PBE predicts that cubic Ti3NbSe8 (space group Pm-3m, no. 221) (pressure: 4.5 GPa) has a net moment of 0.1 μB per atom.
GFN1-xTB (tight binding) predicts that rhombohedral TiVC2 (space group R-3m, no. 166) (biaxially strained by -2% in the (11-20) plane) has a volume of 9 Å³ per atom.
PBE gives tetragonal NaFeAs (space group P4/nmm, no. 129) (-3% biaxial strain parallel to (001), zero out-of-plane strain) a mean distance to the nearest neighbour of 2.551 Å, a shortest distance from Na to its first shell of neighbours of 2.923 Å and a longest distance from Na to its first shell of neighbours of 3.128 Å.
r2SCAN gives monoclinic NaHSeO4 (space group P2_1/c, no. 14) (uniaxially strained by +2.4% along [001]) an energy relative to the unstrained cell of 0.567 meV/atom and a uniaxial stress, positive in tension of 0.775 GPa.
r2SCAN predicts that HgPb2TeO6 (space group Fm-3m) has a volume of 14 Å³ per atom.
PBEsol gives monoclinic PbWS2Se2 (space group P2/m, no. 10) (remark: doubtful) a density of states within about 0.2 eV of the Fermi level of 0.329 states/eV per atom.
r2SCAN+D3(BJ) predicts that InAlAsSb (space group Pmm2) (+1.5% biaxial strain in the (100) plane) has an energy relative to the unstrained cell of 4.652 meV/atom and a mean in-plane stress, positive in tension of 1.758 GPa.
PBEsol predicts that hexagonal RhCo (space group P-6m2, no. 187) (biaxially strained by -2.4% in the (10-10) plane) has a lowest optical phonon at the zone centre (negative if imaginary) of 171.9 cm⁻¹.
r2SCAN predicts that HgTe (space group P3221) (-1% biaxial strain in the (0001) plane) (remark: without LO-TO splitting) has a top optical phonon of 177 cm⁻¹. In experiments on HgTe (zinc blende, F-43m), the highest zone-centre phonon is 116 cm⁻¹ (film, 1.5 K, resonant Raman scattering).
SCAN predicts that orthorhombic KScZr2O6 (space group Amm2, no. 38) has an energy of formation of -3.4 eV per atom.
HSE06@PBE gives monoclinic Pb2P2O7 (space group P2_1/c, no. 14) (biaxially strained by +1.5% in the (001) plane) a calculated band gap of 5.1 eV.
HSE06 predicts that trigonal Mn6SSe4Te (space group P3m1, no. 156) has a net moment of 2.5 μB per atom.
PBEsol predicts that orthorhombic ordered Cd0.8Hg0.2Se0.4Te0.6 (space group Imm2, no. 44) (biaxially strained by -1% in the (100) plane) has a lattice constant a of 4.548 Å, a lattice constant b of 4.459 Å, a lattice constant c of 31.04 Å, a density of 6.283 g/cm³, a mean distance to the nearest neighbour of 2.721 Å and a shortest distance from Hg to its first shell of neighbours of 2.794 Å.
PW91 predicts that tetragonal TiWO5 (space group I4mm, no. 107) (remark: doubtful) has a hole mass (harmonic mean over directions) of 1.447 m_e.
r2SCAN+D3(BJ) gives hexagonal InB5N6 (space group P-62m, no. 189) (pressure: 4 GPa) (remark: doubtful) a hole mass (harmonic mean over directions) of 0.729 m_e.
PBE predicts that orthorhombic Ba3ZrTi2O9 (space group Cmmm, no. 65) (uniaxially strained by +1.5% along [100]) has a lattice constant a of 5.861 Å, a lattice constant b of 17.27 Å, a lattice constant c of 4.097 Å, a density of 5.951 g/cm³, a mean distance to the nearest neighbour of 2.174 Å and a shortest distance from O to its first shell of neighbours of 1.982 Å.